When unstrained Co1 F4 Li1 (P21/c) is measured, the volume is 10.61 Å³/atom (diffraction).
Q: What does r2SCAN give for Co1 F4 Li1 [No. 14] (-1% uniaxial deformation along [100]) (remark: not the ground state)?
A: The V/N is 10.6 A^3/atom.